First-principles data

| formula | symmetry | functional | volume [Å³/atom] | observed |
|---|---|---|---|---|
| monoclinic Li₂In₂GeSe₆ | Cc | revPBE+D3 | 24.4 | volume = 25.68 Å³/atom (296 K, diffraction) |
| CaBi2 | Cmcm | r²SCAN+D3 | 30.4 | volume = 30.82 Å³/atom (diffraction) |
| C14 HfMn₂ | P6₃/mmc | r²SCAN+D3 | 15.6 | volume = 14.79 Å³/atom (diffraction) |
| tetragonal KAg₂PS₄ | I4̄2m | optB88-vdW | 22.7 | volume = 22.56 Å³/atom (diffraction) |
| monoclinic barium neodymium titanium oxide BaNd₂Ti₃O₁₀ | P2₁/m | DFT (PBE) | 13.4 | volume = 12.99 Å³/atom (diffraction) |
| cubic Ba₂EuSbO₆ | Fm3̄m | PBE+D3 | 15.5 | volume = 15.29 Å³/atom (diffraction) |
| C15 PrPt₂ | - | HSEsol | 19.1 | volume = 19.09 Å³/atom (diffraction) |
| trigonal caesium bismuth bromide | P3̄m1 | PBE0 | 41.2 | volume = 38.79 Å³/atom (diffraction) |
| rhombohedral LuCo₃ intermetallic | R3̄m | HSE06 hybrid DFT | 15.0 | - |
| AgBiP2S6 | P-1 | OFR2 | 22.1 | volume = 21.67 Å³/atom (293 K, diffraction) |
| MnWO4 | P2/c | HSE06 hybrid DFT | 11.6 | volume = 11.50 Å³/atom (diffraction) |
| cubic Laves phase LaRu₂ | - | SCAN | 18.7 | volume = 19.49 Å³/atom (diffraction) |
| Cu2SnS3 | Cc | rev-vdW-DF2 | 20.3 | volume = 20.06 Å³/atom (293 K, diffraction) |
| rhombohedral elemental bismuth | - | HSE06+D3 | 33.0 | volume = 35.38 Å³/atom (diffraction) |
| orthorhombic CsPbI₂Br | Pnma | HSE06+D3 | 43.2 | CsPbI2Br (P21/m): volume = 48.16 Å³/atom (295 K, diffraction) |
| Y2C electride | R-3m | BEEF-vdW | 23.1 | volume = 22.71 Å³/atom (diffraction) |